{"formula": "AgCO3", "sg": "R-3c", "case": "+1% biaxial strain in the (0001) plane", "xc": "OFR2", "average volume per atom [Å³/atom]": 11.3}
{"formula": "Mg2Pb5S5Se2", "sg": "R3m", "xc": "DFT (r2SCAN)", "average volume per atom [Å³/atom]": 24.8}
{"formula": "Hf4AgIn3", "sg": "I4/mmm", "xc": "DFT (PBEsol)", "average volume per atom [Å³/atom]": 20.2}
{"formula": "MgCuInTe3", "sg": "Cm", "xc": "N12", "average volume per atom [Å³/atom]": 31.0}
{"formula": "Cs2CrClBr5", "sg": "I4mm", "case": "-2.4% biaxial strain in the (001) plane", "xc": "PET-OMat-S (machine-learned potential)", "average volume per atom [Å³/atom]": 35.1}
{"formula": "Zr5CdPb3", "sg": "P63/mcm", "case": "-0.5% biaxial strain in the (0001) plane", "xc": "DFT (r2SCAN)", "average volume per atom [Å³/atom]": 22.6}
{"formula": "Si5GeC4", "sg": "Imm2", "case": "+2% uniaxial strain along [100]", "xc": "PET-MAD-S 1.6 (machine-learned potential)", "average volume per atom [Å³/atom]": 12.0}
{"formula": "In6N4PAs", "sg": "P3m1", "case": "at 6 GPa", "xc": "DFT (r2SCAN)", "average volume per atom [Å³/atom]": 18.0}
{"formula": "InAl4N2As3", "sg": "I-4m2", "xc": "hybrid DFT (HSE06)", "average volume per atom [Å³/atom]": 17.6}
{"formula": "TiAl2", "sg": "Cmmm", "case": "at 3 GPa", "xc": "hybrid DFT (HSE06)", "average volume per atom [Å³/atom]": 15.3, "observed": "TiAl2 (Cmmm) at ambient pressure: volume = 16.09 Å³/atom (diffraction)"}
{"formula": "Hf2AuAl", "sg": "I4/mmm", "xc": "DFT (PBEsol)", "average volume per atom [Å³/atom]": 18.2}
{"formula": "HfNb4", "sg": "C2/m", "xc": "DFT (PBEsol)", "average volume per atom [Å³/atom]": 18.2}
{"formula": "NbZr2SiC4", "sg": "P3m1", "xc": "DFT (r2SCAN)", "average volume per atom [Å³/atom]": 14.3}
{"formula": "Ca8BiSbTe4Br2", "sg": "C222", "xc": "DFT (r2SCAN)", "average volume per atom [Å³/atom]": 32.1}
{"formula": "Ca2IrNi3P4", "sg": "P-4m2", "case": "at 16 GPa", "xc": "DFT (r2SCAN)", "average volume per atom [Å³/atom]": 13.4}
{"formula": "ErMg2La", "sg": "Fm-3m", "xc": "DFT (PBEsol)", "remark": "doubtful: the run may have ended in a false, metastable or unconverged electronic or spin state", "average volume per atom [Å³/atom]": 28.8}
{"formula": "TaCo3Si5", "sg": "I-4m2", "xc": "SCAN+rVV10", "average volume per atom [Å³/atom]": 13.2}
{"formula": "CoRhCl6", "sg": "R-3", "case": "at 12 GPa", "xc": "MACE-MPA-0 (machine-learned potential)", "average volume per atom [Å³/atom]": 16.7}
{"formula": "L12 TiPd3", "sg": "Pm-3m", "case": "+2.4% biaxial strain in the (111) plane", "xc": "DFT (PBEsol)", "average volume per atom [Å³/atom]": 14.9, "observed": "unstrained TiPd3 (Pm-3m): volume = 13.94 Å³/atom (diffraction)"}
{"formula": "C5H4N2Se2", "sg": "P21/m", "case": "+1% biaxial strain in the (010) plane", "xc": "PET-MAD-S 1.6+D3(BJ) (machine-learned potential)", "average volume per atom [Å³/atom]": 12.1}
{"formula": "Rb2Si3Te5", "sg": "C2/m", "xc": "vdW-DF-cx", "average volume per atom [Å³/atom]": 34.5}
{"formula": "Ba2YAgO4", "sg": "P4/mmm", "case": "at 20 GPa", "xc": "DFT (r2SCAN)", "average volume per atom [Å³/atom]": 17.0}
{"formula": "MgHg4S5", "sg": "P3m1", "xc": "PET-OMAD-S (machine-learned potential)", "average volume per atom [Å³/atom]": 24.7}
{"formula": "zinc blende cadmium selenide", "xc": "DFT-LDA", "average volume per atom [Å³/atom]": 27.1, "observed": "CdSe (P63mc): volume = 28.05 Å³/atom (diffraction)"}
{"formula": "stannite copper cadmium germanium selenide", "case": "+1.2% uniaxial strain along [110]", "xc": "DFT (PBEsol)", "average volume per atom [Å³/atom]": 22.7}
{"formula": "AgGaP2Se6", "sg": "P-31c", "case": "-1% biaxial strain in the (0001) plane", "xc": "HSE06+D3", "average volume per atom [Å³/atom]": 23.6, "observed": "unstrained AgGaP2Se6 (P-31c): volume = 23.44 Å³/atom (diffraction)"}
{"formula": "Ta4ZrTe10", "sg": "R3m", "xc": "r2SCAN+rVV10", "average volume per atom [Å³/atom]": 28.0}
{"formula": "diplatinum silicide (Pt2Si)", "sg": "I4/mmm", "xc": "rMS-RPBEl", "average volume per atom [Å³/atom]": 15.3, "observed": "volume = 15.49 Å³/atom (diffraction)"}
{"formula": "strontium scandate (SrSc2O4)", "sg": "C2/m", "xc": "rev-vdW-DF2", "average volume per atom [Å³/atom]": 14.2}
{"formula": "Mg2ScPd3", "sg": "P4/mmm", "xc": "vdW-DF-C09", "average volume per atom [Å³/atom]": 16.3}
{"formula": "H8TiN2F6", "sg": "P-3m1", "xc": "HSE06+D3", "average volume per atom [Å³/atom]": 8.4, "observed": "volume = 8.39 Å³/atom (diffraction)"}
{"formula": "PtMnPb2O6", "sg": "R-3", "xc": "DFT (PBEsol)", "average volume per atom [Å³/atom]": 11.9}